Relaxed structures from a DFT study of Nb on Ta's site in LiTaO3 (R3c)

They can include metastable forms and reference structures, such as a clean host or a free molecule. Learned potentials proposed many of the starting structures, and made any amorphous part.

A periodic cell (Li38NbO114Ta37), relaxed in r2SCAN:
190
Lattice="7.706 10.3812 4.6005 12.8434 -1.483 -4.6005 -5.1374 11.8642 -4.6005" pbc="T T T"
Li 7.705 10.388 -9.141
O 8.356 8.944 -7.52
O 6.139 10.539 -7.525
O 8.626 11.66 -7.524
Li 5.149 8.892 -6.87
Li 10.265 8.9 -6.87
Li 7.704 13.338 -6.862
Ta 10.274 5.932 -6.175
Ta 2.569 10.38 -6.175
Nb 7.706 10.381 -6.152
Ta 10.275 14.829 -6.176
O 12.201 3.016 -5.219
O 9.273 4.609 -5.217
O 6.787 5.726 -5.219
O 11.922 5.726 -5.218
O 4.496 7.466 -5.217
O 9.632 7.466 -5.217
O 1.566 9.058 -5.217
O 6.704 9.06 -5.222
O 11.84 9.059 -5.215
O -0.921 10.175 -5.217
O 4.216 10.175 -5.215
O 9.35 10.177 -5.22
O 1.926 11.914 -5.219
O 7.064 11.912 -5.224
O 12.199 11.914 -5.219
O 4.135 13.506 -5.218
O 9.271 13.507 -5.216
O 6.786 14.622 -5.217
O 11.923 14.623 -5.219
O 9.632 16.363 -5.219
O 11.841 17.957 -5.217
Li 10.275 2.963 -4.563
Li 2.568 7.415 -4.563
Li 7.704 7.412 -4.564
Li 12.844 7.413 -4.562
Li -0.001 11.864 -4.562
Li 5.132 11.869 -4.554
Li 10.273 11.87 -4.558
Li 7.707 16.314 -4.563
Li 12.845 16.313 -4.563
Ta 10.277 -0.005 -3.872
Ta 7.704 4.449 -3.875
Ta 12.84 4.448 -3.874
Ta -0.001 8.901 -3.874
Ta 5.128 8.899 -3.872
Ta 10.277 8.892 -3.872
Ta -2.576 13.347 -3.872
Ta 2.566 13.348 -3.875
Ta 12.842 13.347 -3.875
Ta 7.709 13.355 -3.871
Ta 10.275 17.795 -3.874
Ta 15.414 17.803 -3.87
O 8.625 -0.208 -2.918
O 5.781 1.533 -2.92
O 10.92 1.532 -2.917
O 3.57 3.127 -2.918
O 8.708 3.125 -2.916
O 13.844 3.127 -2.916
O 6.057 4.243 -2.919
O 11.193 4.242 -2.918
O 3.212 5.983 -2.919
O 8.349 5.982 -2.92
O 13.488 5.981 -2.918
O 1.001 7.576 -2.916
O 6.14 7.578 -2.92
O 11.277 7.573 -2.915
O -1.648 8.692 -2.918
O 3.486 8.693 -2.918
O 8.626 8.694 -2.92
O 13.762 8.691 -2.919
O 0.644 10.433 -2.918
O 5.783 10.431 -2.921
O 10.917 10.43 -2.92
O 16.056 10.431 -2.92
O -1.567 12.024 -2.916
O 3.573 12.025 -2.919
O 8.708 12.024 -2.921
O 13.845 12.025 -2.917
O 0.919 13.142 -2.918
O 6.058 13.139 -2.923
O 11.194 13.141 -2.919
O 16.332 13.141 -2.919
O -1.925 14.881 -2.919
O 3.212 14.88 -2.92
O 8.353 14.882 -2.918
O 13.488 14.882 -2.919
O 1.002 16.475 -2.917
O 6.141 16.474 -2.917
O 11.278 16.472 -2.916
O 16.415 16.472 -2.916
O 3.488 17.59 -2.92
O 8.626 17.591 -2.918
O 13.763 17.593 -2.917
O 10.918 19.328 -2.917
Li 7.705 1.481 -2.262
Li -0.002 5.931 -2.261
Li 5.136 5.932 -2.264
Li 10.273 5.929 -2.261
Li 15.412 5.931 -2.261
Li 2.567 10.382 -2.261
Li 7.705 10.381 -2.261
Li 12.842 10.38 -2.263
Li -0.002 14.83 -2.262
Li 5.137 14.828 -2.264
Li 10.276 14.829 -2.261
Li 15.411 14.829 -2.263
Li 7.704 19.279 -2.261
Ta 0 2.965 -1.575
Ta 5.135 2.965 -1.575
Ta 10.275 2.964 -1.575
Ta 2.566 7.412 -1.573
Ta 7.706 7.415 -1.576
Ta 12.847 7.413 -1.573
Ta 17.981 7.416 -1.574
Ta -0.003 11.864 -1.575
Ta 5.137 11.863 -1.575
Ta 10.275 11.864 -1.575
Ta 15.413 11.863 -1.575
Ta 2.568 16.314 -1.574
Ta 7.704 16.317 -1.573
Ta 12.844 16.313 -1.575
Ta 5.136 20.763 -1.574
O 1.925 0.05 -0.618
O 4.134 1.643 -0.618
O 1.65 2.761 -0.62
O 6.785 2.759 -0.617
O 4.495 4.5 -0.619
O 9.633 4.499 -0.619
O 1.566 6.09 -0.616
O 6.703 6.093 -0.618
O 11.842 6.093 -0.617
O 4.216 7.209 -0.619
O 9.354 7.208 -0.619
O 14.494 7.21 -0.617
O 1.925 8.947 -0.619
O 7.063 8.948 -0.619
O 12.2 8.947 -0.619
O 17.336 8.949 -0.62
O 4.135 10.541 -0.618
O 9.273 10.542 -0.618
O 14.409 10.541 -0.617
O 19.547 10.541 -0.618
O 1.647 11.657 -0.618
O 6.785 11.658 -0.618
O 11.923 11.657 -0.619
O 17.06 11.657 -0.619
O 4.495 13.397 -0.619
O 9.631 13.398 -0.62
O 14.769 13.397 -0.618
O 1.566 14.99 -0.617
O 6.704 14.991 -0.618
O 11.841 14.991 -0.617
O 4.218 16.106 -0.619
O 9.354 16.108 -0.618
O 1.926 17.846 -0.619
O 7.061 17.848 -0.617
O 4.135 19.438 -0.618
O 1.648 20.556 -0.617
Li 2.57 4.447 0.038
Li 7.707 4.448 0.038
Li 5.138 8.897 0.038
Li 10.275 8.897 0.038
Li 15.413 8.899 0.038
Li 2.569 13.346 0.037
Li 7.706 13.347 0.038
Li 12.844 13.347 0.037
Li 5.136 17.795 0.039
Ta 5.136 5.933 0.725
Ta 10.273 5.932 0.725
Ta 2.566 10.381 0.725
Ta 7.705 10.381 0.725
Ta 12.842 10.38 0.726
Ta 5.137 14.831 0.725
Ta 10.273 14.831 0.725
O 3.487 5.726 1.682
O 5.781 7.466 1.681
O 10.918 7.465 1.681
O 3.57 9.059 1.683
O 8.708 9.058 1.683
O 13.846 9.057 1.684
O 6.057 10.175 1.681
O 11.194 10.175 1.682
O 8.35 11.914 1.681
O 6.139 13.508 1.683
O 8.625 14.625 1.681
O 5.781 16.364 1.682
Li 7.704 7.414 2.34
Li 5.136 11.863 2.339
Li 10.274 11.863 2.338

A periodic cell (Li38NbO114Ta37, charge +2), relaxed in r2SCAN with forces of up to 0.13 eV/Å left:
190
Lattice="7.706 10.3812 4.6005 12.8434 -1.483 -4.6005 -5.1374 11.8642 -4.6005" pbc="T T T"
O 8.648 11.718 -7.565
O 6.2 10.594 -7.526
O 8.179 8.769 -7.208
Li 5.218 8.91 -6.974
Li 7.687 13.501 -6.892
Li 10.343 8.859 -6.765
Ta 10.284 5.93 -6.184
Ta 2.602 10.347 -6.204
Nb 7.836 10.675 -6.221
Ta 10.27 14.829 -6.169
O 7.308 8.737 -5.991
O 4.323 10.135 -5.259
O 12.197 3.016 -5.203
O 9.28 4.612 -5.21
O 6.797 5.717 -5.234
O 11.931 5.716 -5.222
O 4.589 7.521 -5.219
O 9.687 7.473 -5.219
O 1.604 9.059 -5.194
O 11.827 9.074 -5.221
O -0.913 10.173 -5.216
O 9.377 10.271 -5.211
O 1.964 11.886 -5.215
O 6.991 11.923 -5.161
O 12.195 11.921 -5.216
O 4.137 13.498 -5.214
O 9.243 13.496 -5.232
O 6.783 14.629 -5.21
O 11.913 14.613 -5.212
O 9.628 16.358 -5.206
O 11.83 17.951 -5.217
Li 10.276 2.959 -4.559
Li 7.797 7.337 -4.582
Li 2.534 7.37 -4.586
Li 0.041 11.83 -4.576
Li 7.693 16.339 -4.562
Li 12.773 16.287 -4.57
Li 12.828 7.425 -4.545
Li 5.117 11.861 -4.529
Li 10.306 11.911 -4.503
Ta -2.454 13.365 -3.954
Ta 15.331 17.6 -4.001
Ta 10.293 0.017 -3.869
Ta 7.728 4.446 -3.886
Ta 0.01 8.907 -3.862
Ta 10.284 8.914 -3.857
Ta 2.556 13.302 -3.902
Ta 12.847 13.339 -3.862
Ta 10.266 17.782 -3.868
Ta 12.808 4.461 -3.85
Ta 4.954 8.907 -3.787
Ta 7.716 13.398 -3.832
O 6.152 7.64 -3.003
O 8.604 8.719 -2.962
O 5.797 10.42 -2.97
O 1.015 16.464 -2.956
O 13.699 17.527 -3.009
O 8.651 -0.212 -2.902
O 5.789 1.537 -2.917
O 10.926 1.56 -2.918
O 3.579 3.145 -2.915
O 8.703 3.128 -2.906
O 13.848 3.147 -2.91
O 6.06 4.258 -2.919
O 11.176 4.258 -2.898
O 3.21 6.031 -2.932
O 8.343 5.999 -2.94
O 13.474 5.989 -2.908
O 0.992 7.576 -2.892
O 11.27 7.6 -2.901
O -1.648 8.692 -2.918
O 13.762 8.699 -2.902
O 3.398 8.763 -2.859
O 0.64 10.442 -2.915
O 10.924 10.443 -2.902
O 16.059 10.426 -2.91
O -1.58 12.02 -2.916
O 3.577 12.01 -2.926
O 8.709 12.05 -2.904
O 13.85 12.017 -2.914
O 0.916 13.141 -2.927
O 11.198 13.141 -2.911
O 16.332 13.134 -2.919
O 6.066 13.151 -2.896
O -1.923 14.883 -2.926
O 3.239 14.852 -2.93
O 8.369 14.908 -2.906
O 13.488 14.866 -2.904
O 16.399 16.436 -2.924
O 6.14 16.482 -2.918
O 11.253 16.471 -2.889
O 3.477 17.594 -2.915
O 8.618 17.609 -2.91
O 10.943 19.322 -2.921
Li 7.713 1.471 -2.276
Li -0.023 5.926 -2.261
Li 15.409 5.932 -2.253
Li 5.138 5.964 -2.28
Li 7.701 10.397 -2.256
Li -0.007 14.841 -2.253
Li 5.17 14.825 -2.257
Li 7.695 19.292 -2.259
Li 10.261 5.949 -2.25
Li 2.515 10.436 -2.181
Li 12.845 10.385 -2.247
Li 10.283 14.834 -2.235
Li 15.41 14.798 -2.24
Ta 0.007 2.986 -1.576
Ta 5.171 3.011 -1.609
Ta 10.261 2.966 -1.555
Ta 7.701 7.439 -1.595
Ta 12.85 7.426 -1.557
Ta 17.976 7.411 -1.563
Ta -0.004 11.88 -1.566
Ta 5.136 11.865 -1.57
Ta 10.276 11.87 -1.556
Ta 15.419 11.859 -1.569
Ta 2.6 16.213 -1.647
Ta 7.696 16.338 -1.56
Ta 12.861 16.313 -1.582
Ta 5.145 20.779 -1.567
Ta 2.514 7.373 -1.515
O 6.67 6.121 -0.666
O 1.875 17.787 -0.657
O 1.903 0.047 -0.592
O 4.165 1.627 -0.636
O 1.664 2.759 -0.634
O 6.79 2.752 -0.621
O 4.485 4.492 -0.616
O 9.614 4.502 -0.607
O 1.559 6.053 -0.588
O 11.823 6.109 -0.609
O 4.2 7.215 -0.62
O 9.333 7.218 -0.627
O 14.491 7.21 -0.606
O 1.904 8.928 -0.582
O 17.357 8.94 -0.597
O 7.057 8.956 -0.626
O 12.202 8.95 -0.591
O 4.127 10.538 -0.62
O 9.273 10.544 -0.61
O 14.413 10.541 -0.604
O 19.542 10.559 -0.633
O 6.782 11.649 -0.624
O 1.644 11.65 -0.618
O 11.922 11.656 -0.596
O 17.064 11.662 -0.615
O 4.492 13.387 -0.618
O 9.642 13.412 -0.605
O 14.774 13.398 -0.616
O 1.561 14.978 -0.63
O 6.695 15.001 -0.625
O 11.841 15.024 -0.605
O 4.209 16.108 -0.626
O 9.344 16.114 -0.611
O 7.064 17.866 -0.609
O 1.655 20.544 -0.588
O 4.117 19.492 -0.527
Li 7.687 4.47 -0.008
Li 10.27 8.902 0.044
Li 15.427 8.898 0.028
Li 7.705 13.352 0.034
Li 12.843 13.353 0.02
Li 5.155 17.799 0.048
Li 2.56 4.44 0.066
Li 5.135 8.9 0.055
Li 2.568 13.335 0.056
Ta 5.132 5.936 0.723
Ta 10.266 5.934 0.727
Ta 2.568 10.377 0.742
Ta 7.703 10.386 0.729
Ta 12.855 10.385 0.735
Ta 5.135 14.829 0.728
Ta 10.275 14.849 0.733
O 3.494 5.721 1.692
O 5.783 7.46 1.685
O 10.886 7.462 1.711
O 3.577 9.06 1.698
O 8.712 9.066 1.696
O 13.875 9.061 1.706
O 6.066 10.168 1.699
O 11.207 10.176 1.713
O 8.347 11.921 1.676
O 6.149 13.518 1.675
O 8.629 14.645 1.691
O 5.782 16.366 1.676
Li 7.699 7.424 2.248
Li 5.15 11.869 2.341
Li 10.27 11.886 2.282
Li 7.655 10.421 4.491

A periodic cell (Li38NbO114Ta37, charge -1, atomic moments summing to 0.8 μB), relaxed in r2SCAN:
190
Lattice="7.706 10.3812 4.6005 12.8434 -1.483 -4.6005 -5.1374 11.8642 -4.6005" pbc="T T T"
Li 7.718 10.379 -9.139
O 8.634 11.692 -7.557
O 8.353 8.893 -7.508
O 6.144 10.54 -7.529
Li 5.168 8.899 -6.859
Li 10.271 8.9 -6.871
Li 7.709 13.339 -6.851
Ta 10.274 5.928 -6.186
Ta 2.574 10.377 -6.179
Nb 7.753 10.399 -6.195
Ta 10.281 14.824 -6.18
O 12.205 3.011 -5.225
O 9.273 4.606 -5.221
O 6.785 5.727 -5.224
O 11.921 5.725 -5.224
O 4.477 7.449 -5.218
O 9.632 7.459 -5.221
O 1.564 9.057 -5.225
O 6.664 9.069 -5.168
O 11.847 9.05 -5.221
O -0.921 10.173 -5.227
O 4.2 10.176 -5.206
O 9.379 10.178 -5.223
O 1.923 11.914 -5.229
O 12.198 11.907 -5.226
O 7.036 11.956 -5.177
O 4.14 13.509 -5.222
O 9.282 13.518 -5.209
O 6.784 14.648 -5.217
O 11.932 14.626 -5.222
O 9.638 16.368 -5.226
O 11.846 17.958 -5.219
Li 10.28 2.964 -4.563
Li 2.569 7.418 -4.557
Li 7.699 7.434 -4.582
Li 12.845 7.411 -4.564
Li -0.001 11.86 -4.567
Li 5.142 11.857 -4.552
Li 10.276 11.871 -4.564
Li 7.717 16.309 -4.558
Li 12.846 16.312 -4.561
Ta 10.286 -0.007 -3.871
Ta 7.708 4.45 -3.882
Ta 12.857 4.45 -3.888
Ta -0.005 8.882 -3.89
Ta 5.174 8.886 -3.899
Ta 10.276 8.894 -3.881
Ta 2.57 13.343 -3.883
Ta 7.678 13.311 -3.905
Ta 12.847 13.34 -3.882
Ta -2.57 13.357 -3.887
Ta 10.274 17.794 -3.879
Ta 15.422 17.79 -3.878
O 8.63 -0.206 -2.923
O 5.789 1.532 -2.928
O 10.923 1.534 -2.921
O 3.577 3.123 -2.928
O 8.708 3.126 -2.923
O 13.851 3.128 -2.921
O 6.059 4.247 -2.926
O 11.201 4.242 -2.929
O 3.216 5.97 -2.917
O 8.356 5.98 -2.923
O 13.492 5.982 -2.923
O 0.997 7.568 -2.923
O 6.138 7.557 -2.903
O 11.281 7.57 -2.922
O -1.653 8.689 -2.926
O 3.476 8.683 -2.92
O 8.629 8.692 -2.922
O 13.763 8.693 -2.919
O 0.639 10.423 -2.928
O 5.759 10.422 -2.887
O 10.924 10.422 -2.919
O 16.055 10.43 -2.918
O -1.567 12.027 -2.923
O 3.564 12.025 -2.916
O 8.714 12.022 -2.918
O 13.847 12.019 -2.922
O 0.921 13.141 -2.927
O 11.197 13.136 -2.925
O 16.33 13.144 -2.915
O 6.043 13.155 -2.889
O -1.913 14.893 -2.922
O 3.215 14.876 -2.929
O 8.337 14.887 -2.916
O 13.489 14.868 -2.921
O 16.419 16.448 -2.929
O 1.002 16.467 -2.925
O 6.133 16.477 -2.916
O 11.273 16.466 -2.924
O 3.489 17.589 -2.924
O 8.628 17.597 -2.924
O 13.755 17.58 -2.924
O 10.927 19.327 -2.922
Li 7.71 1.481 -2.267
Li 0.004 5.928 -2.265
Li 5.136 5.927 -2.259
Li 10.279 5.929 -2.268
Li 15.415 5.932 -2.262
Li 2.571 10.372 -2.272
Li 7.698 10.381 -2.278
Li 12.845 10.379 -2.264
Li 0.002 14.826 -2.266
Li 5.132 14.832 -2.255
Li 10.263 14.822 -2.276
Li 15.409 14.825 -2.263
Li 7.705 19.276 -2.264
Ta 0.005 2.965 -1.583
Ta 5.142 2.964 -1.583
Ta 10.282 2.97 -1.581
Ta 2.585 7.436 -1.596
Ta 7.706 7.411 -1.581
Ta 12.848 7.415 -1.581
Ta 17.986 7.414 -1.577
Ta -0.002 11.856 -1.587
Ta 5.144 11.867 -1.583
Ta 10.272 11.863 -1.583
Ta 15.419 11.863 -1.576
Ta 2.567 16.31 -1.581
Ta 7.717 16.287 -1.596
Ta 12.843 16.316 -1.585
Ta 5.138 20.761 -1.582
O 1.929 0.047 -0.628
O 4.146 1.641 -0.632
O 1.663 2.769 -0.64
O 6.791 2.762 -0.627
O 4.498 4.5 -0.627
O 9.627 4.503 -0.628
O 1.567 6.1 -0.626
O 6.713 6.088 -0.615
O 11.846 6.09 -0.621
O 4.221 7.209 -0.619
O 9.358 7.21 -0.625
O 14.496 7.212 -0.622
O 1.921 8.948 -0.616
O 7.065 8.944 -0.621
O 12.199 8.945 -0.623
O 17.34 8.949 -0.624
O 4.128 10.547 -0.607
O 9.274 10.538 -0.62
O 14.411 10.539 -0.622
O 19.553 10.542 -0.621
O 1.645 11.657 -0.623
O 6.787 11.659 -0.615
O 11.925 11.656 -0.625
O 17.063 11.659 -0.622
O 4.482 13.395 -0.606
O 9.631 13.391 -0.623
O 14.767 13.395 -0.621
O 1.569 14.979 -0.624
O 6.701 14.991 -0.611
O 11.84 14.983 -0.626
O 4.217 16.103 -0.623
O 9.36 16.107 -0.62
O 1.913 17.829 -0.63
O 7.067 17.84 -0.628
O 4.136 19.431 -0.627
O 1.651 20.551 -0.622
Li 7.709 4.445 0.037
Li 2.574 4.458 0.03
Li 5.137 8.901 0.033
Li 10.277 8.896 0.034
Li 15.417 8.9 0.037
Li 2.567 13.341 0.04
Li 7.707 13.347 0.034
Li 12.844 13.345 0.031
Li 5.145 17.786 0.029
Ta 5.138 5.932 0.721
Ta 10.275 5.932 0.719
Ta 2.572 10.38 0.718
Ta 7.706 10.379 0.719
Ta 12.845 10.381 0.719
Ta 5.135 14.823 0.719
Ta 10.28 14.83 0.717
O 3.494 5.734 1.678
O 5.786 7.465 1.677
O 10.921 7.465 1.671
O 3.573 9.057 1.682
O 8.708 9.054 1.677
O 13.845 9.057 1.676
O 6.06 10.176 1.679
O 11.196 10.176 1.674
O 8.356 11.908 1.678
O 6.141 13.502 1.681
O 8.626 14.62 1.67
O 5.785 16.355 1.682
Li 7.705 7.41 2.337
Li 5.137 11.863 2.34
Li 10.28 11.863 2.331

A periodic cell (Li38NbO114Ta37, charge +3, atomic moments summing to 0.9 μB), relaxed in r2SCAN with forces of up to 0.11 eV/Å left:
190
Lattice="7.706 10.3812 4.6005 12.8434 -1.483 -4.6005 -5.1374 11.8642 -4.6005" pbc="T T T"
O 8.646 11.833 -7.55
O 6.219 10.531 -7.486
O 8.223 8.783 -7.273
Li 5.105 8.878 -7.063
Li 7.678 13.569 -6.885
Li 10.443 8.867 -6.766
Nb 7.825 10.785 -6.276
Ta 10.279 5.923 -6.196
Ta 2.594 10.334 -6.206
Ta 10.27 14.817 -6.177
O 7.497 8.668 -6.131
O 4.312 10.131 -5.258
O 12.193 3.013 -5.206
O 9.276 4.606 -5.218
O 6.804 5.708 -5.236
O 11.921 5.722 -5.224
O 4.622 7.54 -5.239
O 9.66 7.471 -5.233
O 1.6 9.05 -5.193
O 11.806 9.077 -5.236
O -0.92 10.169 -5.217
O 9.314 10.242 -5.243
O 1.951 11.88 -5.225
O 12.187 11.917 -5.21
O 6.977 11.953 -5.165
O 4.135 13.486 -5.219
O 9.237 13.494 -5.234
O 6.784 14.637 -5.209
O 11.909 14.601 -5.215
O 9.623 16.35 -5.21
O 11.826 17.941 -5.218
Li 10.277 2.953 -4.56
Li 2.538 7.368 -4.585
Li 12.82 7.427 -4.583
Li 0.037 11.815 -4.581
Li 7.685 16.343 -4.569
Li 12.72 16.268 -4.567
Li 7.808 7.242 -4.484
Li 5.107 11.856 -4.523
Li 10.293 11.906 -4.5
Ta 15.311 17.518 -4.09
Ta -2.436 13.376 -3.981
Ta 10.299 0.014 -3.875
Ta 7.733 4.424 -3.888
Ta 12.805 4.465 -3.855
Ta 0.01 8.899 -3.862
Ta 10.275 8.907 -3.863
Ta 2.55 13.281 -3.921
Ta 12.85 13.337 -3.866
Ta 10.244 17.769 -3.881
Ta 4.945 8.908 -3.783
Ta 7.716 13.414 -3.82
O 6.151 7.637 -3.012
O 8.59 8.707 -2.975
O 5.797 10.42 -2.978
O 1.017 16.442 -2.978
O 13.727 17.555 -2.999
O 8.673 -0.232 -2.898
O 5.785 1.534 -2.924
O 10.936 1.533 -2.905
O 3.581 3.144 -2.925
O 8.711 3.11 -2.913
O 13.854 3.157 -2.918
O 11.175 4.239 -2.902
O 6.063 4.255 -2.923
O 3.209 6.034 -2.937
O 8.339 5.987 -2.944
O 13.464 5.989 -2.908
O 0.983 7.572 -2.888
O 11.254 7.599 -2.904
O -1.652 8.689 -2.921
O 13.756 8.703 -2.9
O 3.386 8.758 -2.861
O 0.627 10.44 -2.913
O 10.902 10.446 -2.926
O 16.057 10.416 -2.905
O -1.592 12.032 -2.913
O 3.573 12 -2.933
O 13.852 12.017 -2.908
O 8.705 12.051 -2.913
O 0.912 13.136 -2.931
O 11.204 13.141 -2.909
O 16.337 13.122 -2.908
O 6.067 13.152 -2.894
O 3.252 14.829 -2.942
O -1.916 14.888 -2.937
O 8.379 14.914 -2.9
O 13.493 14.873 -2.915
O 16.392 16.443 -2.936
O 6.14 16.475 -2.919
O 11.269 16.482 -2.9
O 3.477 17.577 -2.92
O 8.607 17.604 -2.913
O 10.916 19.32 -2.934
Li 7.714 1.458 -2.288
Li -0.027 5.927 -2.267
Li 15.396 5.923 -2.262
Li 5.136 5.963 -2.286
Li 7.7 10.395 -2.271
Li 12.831 10.385 -2.252
Li -0.011 14.839 -2.258
Li 5.182 14.816 -2.26
Li 7.686 19.288 -2.265
Li 10.258 5.938 -2.248
Li 2.506 10.428 -2.177
Li 10.294 14.84 -2.236
Li 15.412 14.785 -2.228
Ta 2.606 16.169 -1.681
Ta 0.007 2.991 -1.58
Ta 5.177 3.013 -1.623
Ta 7.696 7.434 -1.589
Ta 12.842 7.426 -1.563
Ta 17.968 7.388 -1.575
Ta 15.415 11.841 -1.569
Ta -0.001 11.89 -1.569
Ta 5.128 11.86 -1.572
Ta 10.271 11.873 -1.561
Ta 7.692 16.337 -1.554
Ta 12.873 16.312 -1.59
Ta 5.143 20.771 -1.567
Ta 10.258 2.963 -1.55
Ta 2.512 7.368 -1.515
O 1.672 2.755 -0.654
O 6.664 6.114 -0.674
O 1.815 17.73 -0.682
O 1.891 0.027 -0.562
O 4.176 1.619 -0.638
O 6.79 2.745 -0.629
O 4.479 4.486 -0.624
O 9.608 4.494 -0.61
O 1.55 6.051 -0.593
O 11.814 6.107 -0.616
O 4.196 7.208 -0.621
O 9.325 7.213 -0.622
O 14.483 7.202 -0.613
O 1.901 8.926 -0.58
O 7.051 8.949 -0.625
O 12.192 8.948 -0.593
O 17.382 8.912 -0.575
O 4.123 10.534 -0.621
O 9.269 10.543 -0.618
O 14.412 10.531 -0.599
O 19.55 10.549 -0.625
O 1.637 11.646 -0.613
O 6.777 11.647 -0.627
O 11.916 11.646 -0.604
O 17.064 11.632 -0.592
O 4.488 13.382 -0.618
O 9.643 13.412 -0.606
O 14.778 13.386 -0.616
O 1.559 14.955 -0.643
O 6.691 14.997 -0.624
O 11.841 15.038 -0.609
O 4.198 16.101 -0.628
O 9.343 16.115 -0.611
O 7.06 17.866 -0.611
O 4.108 19.459 -0.554
O 1.663 20.513 -0.597
Li 7.677 4.461 -0.031
Li 5.129 8.891 0.049
Li 10.262 8.9 0.043
Li 15.428 8.882 0.028
Li 7.702 13.349 0.032
Li 12.836 13.346 0.006
Li 5.167 17.789 0.043
Li 2.553 4.444 0.059
Li 2.568 13.327 0.06
Ta 5.126 5.92 0.717
Ta 10.267 5.927 0.729
Ta 2.56 10.37 0.741
Ta 7.699 10.389 0.719
Ta 12.847 10.378 0.734
Ta 5.13 14.821 0.726
Ta 10.274 14.852 0.73
O 3.496 5.719 1.695
O 5.784 7.448 1.675
O 10.88 7.46 1.709
O 3.575 9.055 1.702
O 8.71 9.074 1.694
O 13.868 9.062 1.708
O 6.071 10.161 1.707
O 11.201 10.174 1.721
O 8.341 11.918 1.675
O 6.146 13.513 1.68
O 8.629 14.641 1.69
O 5.772 16.367 1.668
Li 7.705 7.433 2.145
Li 10.262 11.897 2.236
Li 5.163 11.858 2.336
Li 7.656 10.386 4.306

A periodic cell (Li16NbO48Ta15, charge +3, net moment 1 μB), relaxed in HSE06 with forces of up to 0.32 eV/Å left:
80
Lattice="5.1374 -8.8982 0 -5.1374 -8.8982 0 -5.1374 -2.9661 -9.201" pbc="T T T"
Li -2.724 -16.338 -9.145
Li -5.073 -11.942 -9.137
Li -2.535 -7.417 -9.13
Ta -5.251 -6.212 -8.661
Ta -5.166 -14.822 -8.478
Ta -7.608 -10.37 -8.518
Ta -2.543 -10.38 -8.452
O -1.671 -15.083 -7.561
O -4.203 -19.323 -7.514
O -4.121 -16.084 -7.49
O -6.786 -15.053 -7.502
O -4.535 -13.274 -7.527
O -6.713 -11.669 -7.461
O -1.492 -11.675 -7.46
O -4.174 -10.605 -7.488
O -7.072 -8.858 -7.513
O -1.924 -8.837 -7.514
O -4.155 -7.262 -7.513
O -4.671 -4.556 -7.212
Li -2.63 -13.37 -7.07
Li -5.168 -17.545 -6.909
Li -5.131 -8.924 -6.803
Li -7.501 -13.381 -6.746
Ta -2.555 -16.314 -6.168
Ta -5.098 -11.854 -6.167
Nb 0.125 -11.465 -6.233
Ta -2.592 -7.431 -6.171
O -0.223 -13.564 -6.114
O -3.611 -17.594 -5.212
O -3.076 -14.708 -5.207
O -6.136 -13.154 -5.205
O -3.422 -12.122 -5.209
O -5.731 -10.343 -5.194
O -3.578 -8.718 -5.191
O -6.066 -7.656 -5.206
O -0.941 -7.64 -5.206
O -3.158 -5.861 -5.22
O -3.54 -3.11 -5.217
O -0.727 -10.308 -5.113
Li -5.199 -14.852 -4.769
Li -2.633 -10.387 -4.509
Li 2.609 -10.339 -4.511
Li -5.032 -6.125 -4.479
Ta -5.148 -8.911 -3.863
Ta -0.02 -8.862 -3.835
Ta -2.553 -4.464 -3.842
Ta -2.767 -13.346 -3.74
O -1.544 -14.584 -2.972
O -1.626 -18.031 -2.884
O 0.92 -13.553 -2.939
O -1.952 -11.823 -2.929
O -4.113 -10.2 -2.89
O 1.001 -10.163 -2.89
O -4.53 -7.355 -2.926
O 0.696 -7.321 -2.927
O -1.565 -5.78 -2.908
O -1.953 -2.909 -2.915
O -4.312 -13.483 -2.799
O -1.628 -9.077 -2.842
Li -5.21 -11.745 -2.371
Li -2.642 -7.403 -2.358
Li -2.473 -16.332 -2.278
Li -0.018 -11.852 -2.273
Ta 0.008 -14.804 -1.576
Ta 2.542 -10.398 -1.556
Ta 0.013 -6.064 -1.595
Ta -2.58 -10.373 -1.539
O -1.041 -16.113 -0.651
O -0.627 -13.296 -0.603
O -3.616 -11.682 -0.55
O 1.538 -11.693 -0.61
O -0.945 -10.599 -0.603
O 1.979 -8.861 -0.568
O -0.979 -7.341 -0.606
O -3.491 -6.177 -0.639
O 1.6 -6.14 -0.578
O -0.774 -4.537 -0.618
O -0.926 -1.747 -0.585
O -3.244 -8.891 -0.53
Li -5.207 -8.881 -0.305
